Calculated properties

ZrNbC₂ (R3̄m, no. 166), neutral Zr vacancy (V(Zr)), pure-element reservoirs, 28-atom supercell by DFT (r2SCAN) → defect formation energy 6.60 eV
PbBr₂ (P6₃mc, no. 186), sheet, thickness of 3 layers by HSE03 → calculated band gap 3.27 eV; vs lab value: bulk PbBr2 (Pnma): band gap 4.23 eV (from exciton spectrum)
GaAs, (110) film, about 10 Å thick, with Sb for the outermost As by r2SCAN+rVV10 → calculated band gap 0.53 eV
10H-PbI₂, sheet, thickness of 2 layers by PBE0@PBE → calculated smallest direct gap 3.851 eV; vs lab value: PbI2 (R-3m): band gap 2.98 eV (film, 1 layer, scanning tunnelling spectroscopy)